Computed values

DFT-PBE run on Si2GeSn [P3m1], +2.4% biaxial strain in the (10-10) plane, other dimensions held finished: average distance from each atom to its closest neighbor = 2.498 Å, smallest first-neighbour distance of silicon = 2.423 Å, distance from silicon to the furthest atom in its first coordination sphere = 2.606 Å
DFT-PBEsol run on A-type scandium oxide finished: lowest ω_opt(Γ) (< 0 if imaginary) = 187.1 cm^-1
DFT-PBEsol run on ScNbS4 [No. 119], external pressure of 3 GPa finished: a = 4.880 Å, unit-cell parameter c = 10.04 Å, density = 3.694 g cm⁻³, average distance from each atom to its closest neighbor = 2.420 Å
PBE+D3(BJ) run on BiVS4 [P-6m2], -1.2% uniaxial strain along [1-100] finished: a = 3.385 Å, unit-cell parameter c = 11.99 Å, density = 5.380 g cm⁻³, average distance from each atom to its closest neighbor = 2.560 Å, smallest first-neighbour distance of sulfur = 2.409 Å, distance from sulfur to the furthest atom in its first coordination sphere = 2.715 Å
PBE+D3(BJ) run on HfZrNbS6 [No. 156] finished: a = 3.520 Å, unit-cell parameter c = 17.17 Å, density = 5.002 g cm⁻³, average distance from each atom to its closest neighbor = 2.520 Å, smallest first-neighbour distance of sulfur = 2.505 Å, distance from sulfur to the furthest atom in its first coordination sphere = 2.536 Å
DFT-PBE run on B2 RuTa [No. 221] finished: V/N = 16.0 Å^3/atom [expt.: volume = 16.19 Å³/atom (diffraction)]
rSCAN run on WMoP2As2 [No. 8] (remark: doubtful: it includes the strain energy of another functional's geometry) finished: E_form = -0.30 eV/atom
SevenNet-l3i5 (machine-learned potential) run on LiCuO [No. 67] finished: lowest ω_opt(Γ) (< 0 if imaginary) = -124.8 cm^-1